First-principles data

With r2SCAN, we obtain for molybdenum dinitride (MoN2) [P-6m2] (at 16 GPa) an a-axis length of 2.858 Å, a lattice parameter c of 3.851 Å, a theoretical density of 7.555 g/cm3, a mean NN distance of 1.605 Å, a min. Mo–1NN distance of 2.062 Å and a longest Mo–neighbour distance in the first coordination sphere of 2.062 Å.
With PBEsol, we obtain for Co2HfSi2 [I4/mmm] (at 6 GPa) an a-axis length of 3.654 Å, a lattice parameter c of 9.444 Å, a theoretical density of 9.286 g/cm3, a mean NN distance of 2.322 Å, a min. Co–1NN distance of 2.196 Å and a longest Co–neighbour distance in the first coordination sphere of 2.196 Å.
Calculations on PbSiGe6 [I-4] (+1% biaxial strain in the (001) plane) with r2SCAN yield an a-axis length of 5.855 Å, a lattice parameter c of 11.50 Å, a theoretical density of 5.652 g/cm3, a mean NN distance of 2.485 Å, a min. Pb–1NN distance of 2.684 Å and a longest Pb–neighbour distance in the first coordination sphere of 2.684 Å.
Calculations on MgVRu2 [P4/mmm] with r2SCAN yield an a-axis length of 2.997 Å, a lattice parameter c of 6.268 Å, a theoretical density of 8.182 g/cm3 and a mean NN distance of 2.594 Å.
Calculations on SnGe4 [R3m] with r2SCAN yield an a-axis length of 4.148 Å, a lattice parameter c of 50.83 Å, a theoretical density of 5.384 g/cm3 and a mean NN distance of 2.505 Å.
Calculations on tellurium dioxide (TeO2) [C2] with PBEsol (remark: doubtful) yield an a-axis length of 7.139 Å.
With r2SCAN, we obtain for MnPtNi4 [Cmmm] (-0.75% uniaxial strain along [100]) an a-axis length of 3.612 Å, a lattice parameter b of 10.78 Å, a lattice parameter c of 3.664 Å, a theoretical density of 11.29 g/cm3, a mean NN distance of 2.488 Å and a min. Pt–1NN distance of 2.572 Å.
With r2SCAN+D3(BJ), we obtain for Hf3PtSe8 [P-3m1] an a-axis length of 3.737 Å, a lattice parameter c of 24.11 Å, a theoretical density of 7.756 g/cm3 and a mean NN distance of 2.627 Å.
With r2SCAN, we obtain for A15 V3Pt an a-axis length of 4.783 Å, a theoretical density of 10.56 g/cm3 and a mean NN distance of 2.462 Å. In the lab, it shows a = 4.814 Å (A15).
Calculations on Sc3In3Ga2N8 [P2/m] with r2SCAN yield an a-axis length of 5.481 Å, a lattice parameter b of 6.374 Å, a lattice parameter c of 5.545 Å, a theoretical density of 6.661 g/cm3, a mean NN distance of 2.212 Å and a β (conventional cell) of 109.9 °.
With r2SCAN, we obtain for NbRu2Al [Fm-3m] an a-axis length of 6.154 Å, a theoretical density of 9.177 g/cm3 and a mean NN distance of 2.665 Å. Experimentally, NbRu2Al (Fm-3m) has a = 6.135 Å (diffraction).
Calculations on ordered Mg0.25Hg0.75S [P-43m] with HSE06 yield an a-axis length of 5.855 Å, a theoretical density of 6.240 g/cm3 and a mean NN distance of 2.499 Å.
With r2SCAN, we obtain for Zr2TaRu6In3 [Cmmm] an a-axis length of 4.553 Å, a lattice parameter b of 13.67 Å, a lattice parameter c of 6.390 Å, a theoretical density of 10.98 g/cm3 and a mean NN distance of 2.744 Å.
With r2SCAN+rVV10, we obtain for PdSe6Br2 [P-1] an a-axis length of 4.368 Å, a lattice parameter b of 7.591 Å, a lattice parameter c of 8.022 Å, a theoretical density of 5.117 g/cm3 and a mean NN distance of 2.385 Å. Measurements on it find a = 4.395, b = 7.605, c = 7.992 Å (X-ray diffraction, on the paper's own axes).
With r2SCAN, we obtain for Nb2CuCS2 [P3m1] (at 10 GPa) an a-axis length of 3.293 Å, a lattice parameter c of 8.890 Å, a theoretical density of 6.476 g/cm3, a mean NN distance of 2.186 Å, a min. C–1NN distance of 2.196 Å and a longest C–neighbour distance in the first coordination sphere of 2.214 Å.
Calculations on V2NiPd5 [I4/mmm] with r2SCAN (remark: doubtful) yield an a-axis length of 5.453 Å, a lattice parameter c of 7.574 Å, a theoretical density of 10.21 g/cm3 and a mean NN distance of 2.702 Å.
With r2SCAN, we obtain for fergusonite lanthanum niobate (-2% biaxial strain in the (010) plane) an a-axis length of 7.252 Å, a lattice parameter b of 11.77 Å, a lattice parameter c of 5.135 Å, a theoretical density of 5.988 g/cm3, a mean NN distance of 1.962 Å and a min. O–1NN distance of 1.848 Å. Measurements on LaNbO4 (monoclinic fergusonite, C2/c) find a = 5.558, b = 11.529, c = 5.201 Å (300 K, I2/a setting, powder XRD, on the paper's own axes). Measurements on unstrained LaNbO4 (monoclinic, C2/c) find a density of 5.906 g/cm³ (powder, X-ray density, XRD unit cell).
Calculations on zinc-blende tin carbide [F-43m] with r2SCAN yield an a-axis length of 5.052 Å, a theoretical density of 6.736 g/cm3, a mean NN distance of 2.187 Å and an avg. distance from Sn to its 4 NNs of 2.187 Å.
With r2SCAN, we obtain for Sn2Si2CGe3 [Amm2] (-1.5% uniaxial strain along [001]) an a-axis length of 3.874 Å, a lattice parameter b of 7.965 Å, a lattice parameter c of 11.10 Å, a theoretical density of 5.078 g/cm3, a mean NN distance of 2.280 Å and a min. Ge–1NN distance of 2.340 Å.
With r2SCAN, we obtain for Zn6S2SeTe3 [P3m1] an a-axis length of 4.109 Å, a lattice parameter c of 20.11 Å, a theoretical density of 5.187 g/cm3 and a mean NN distance of 2.457 Å.
With HSE06, we obtain for PbCdZn6Se8 [P-42m] an a-axis length of 5.902 Å, a lattice parameter c of 11.81 Å, a theoretical density of 5.424 g/cm3 and a mean NN distance of 2.530 Å.
With r2SCAN, we obtain for RuAl2 [Fddd] an a-axis length of 4.704 Å, a lattice parameter b of 7.977 Å, a lattice parameter c of 8.782 Å, a theoretical density of 6.250 g/cm3 and a mean NN distance of 2.569 Å. When it is measured, a = 4.715 Å (on the paper's own axes) and the density is 6.206 g/cm³ (X-ray).
Calculations on Mg2Hg4Se5S [Cm] with HSE06 yield an a-axis length of 7.404 Å, a lattice parameter b of 12.84 Å, a lattice parameter c of 7.004 Å, a theoretical density of 6.375 g/cm3, a mean NN distance of 2.564 Å and a β (conventional cell) of 90.02 °.
Calculations on YAgSSe [Cmm2] with r2SCAN yield an a-axis length of 9.186 Å, a lattice parameter b of 9.682 Å, a lattice parameter c of 4.173 Å, a theoretical density of 5.508 g/cm3, a mean NN distance of 2.681 Å and an avg. distance from S to its 5 NNs of 2.718 Å.
With HSE06, we obtain for In2Al5Sb4As3 [R3m] an a-axis length of 4.302 Å, a lattice parameter c of 73.62 Å, a theoretical density of 4.543 g/cm3, a mean NN distance of 2.566 Å, a min. Sb–1NN distance of 2.647 Å and a longest Sb–neighbour distance in the first coordination sphere of 2.826 Å.
Calculations on Cd2Hg2ZnS5 [R3m] (+0.75% biaxial strain in the (0001) plane) with HSE06 yield an a-axis length of 4.134 Å, a lattice parameter c of 50.22 Å, a theoretical density of 5.709 g/cm3, a mean NN distance of 2.498 Å, a min. S–1NN distance of 2.343 Å and a longest S–neighbour distance in the first coordination sphere of 2.553 Å.
With r2SCAN+rVV10, we obtain for CrGa2S4 [P-3m1] (+1.5% biaxial strain in the (0001) plane) an a-axis length of 3.721 Å, a theoretical density of 3.677 g/cm3, a mean NN distance of 2.305 Å, a min. Cr–1NN distance of 2.493 Å and a longest Cr–neighbour distance in the first coordination sphere of 2.493 Å. As measured, unstrained CrGa2S4 (spinel, Fd-3m) has a density of 4.31 g/cm³ (X-ray density).
Calculations on silica (SiO2) [Ibam] (at 6 GPa) with r2SCAN+D3(BJ) yield an a-axis length of 4.901 Å, a lattice parameter b of 5.648 Å, a lattice parameter c of 4.662 Å, a theoretical density of 3.093 g/cm3, a mean NN distance of 1.649 Å and a mean distance d_avg of the 2 nearest atoms from the O site of 1.649 Å. Measurements on SiO2 (α-tridymite) at ambient pressure find a density of 2.26 g/cm³.
With HSE06, we obtain for CaO2 [Cmcm] (+1.5% biaxial strain in the (001) plane) an a-axis length of 4.676 Å, a lattice parameter b of 8.253 Å, a lattice parameter c of 4.554 Å, a theoretical density of 2.724 g/cm3, a mean NN distance of 1.792 Å and a min. Ca–1NN distance of 2.401 Å. In experiments on unstrained CaO2 (I4/mmm), the density is 3.23 g/cm³.
Calculations on CsRb5Au2Br4 [C2/m] (-1.5% biaxial strain in the (001) plane) with r2SCAN yield an a-axis length of 8.431 Å, a lattice parameter b of 14.69 Å, a lattice parameter c of 8.680 Å, a theoretical density of 4.157 g/cm3, a mean NN distance of 3.433 Å and a min. Rb–1NN distance of 3.410 Å.
With PBEsol, we obtain for In2GaN3 [P-3m1] (-1% biaxial strain in the (0001) plane) an a-axis length of 3.157 Å, a lattice parameter c of 7.882 Å, a theoretical density of 8.331 g/cm3, a mean NN distance of 2.222 Å, a min. N–1NN distance of 2.162 Å and a longest N–neighbour distance in the first coordination sphere of 2.301 Å.
Calculations on InAlPAs [R3m] (at 1 GPa) with r2SCAN yield an a-axis length of 4.077 Å, a lattice parameter c of 19.93 Å, a theoretical density of 4.300 g/cm3, a mean NN distance of 2.422 Å, a min. P–1NN distance of 2.347 Å and a longest P–neighbour distance in the first coordination sphere of 2.521 Å.